First-principles data

B1 holmium mononitride by r2SCAN → ΔEf -2.0 eV/atom; vs expt.: formation enthalpy -356 kJ/mol (rock salt)
KCuZnTe2 (Cccm) by r2SCAN → total magnetic moment per atom 0.0 Bohr magnetons per atom
BaCd2O6W (R3) by PBE0 → atomic volume 14 Å^3/atom
bismuth(III) phosphate (P3121) by PBE → crystal density 6.17 g/cc, energy relative to competing phases 52 meV atom⁻¹, E_coh per atom 4.95 eV/atom; vs expt.: density 5.534 g/cm³ (ximengite, X-ray)
CrF6Zn (R-3) by r2SCAN+U → atomic volume 12 Å^3/atom
Fe2La2S5 (Cmc21) by r2SCAN → total magnetic moment per atom 0.0 Bohr magnetons per atom
Ba2CoO4 (P-3m1) by r2SCAN+U → atomic volume 18 Å^3/atom; vs expt.: Ba2CoO4 (P21/c): volume 16.64 Å³/atom (293 K, diffraction)
cubic perovskite sodium niobium oxide by PBE → total magnetic moment per atom 0.0 Bohr magnetons per atom
Ti6Al7 (R-3m) by r2SCAN → crystal density 3.79 g/cc, energy relative to competing phases 43 meV atom⁻¹, E_coh per atom 4.50 eV/atom, total density of states (TDOS) at EF 0.49 per eV per atom
cochromite (cobalt chromite), transition: Curie by r2SCAN fit to orders → θCW (fit to energies of magnetic configurations) -473 K; vs expt.: Curie-Weiss temperature -650 K (spinel)
defect chalcopyrite CdAl2Se4 (I-4) by an optimally tuned hybrid (PBE-based) → optimally tuned short-range exact-exchange fraction 36.1 %, spread of the Wannier function used for tuning 2.79 Å²
CsS4TaTl2 (I-42m) by r2SCAN → calculated band gap 3.1 eV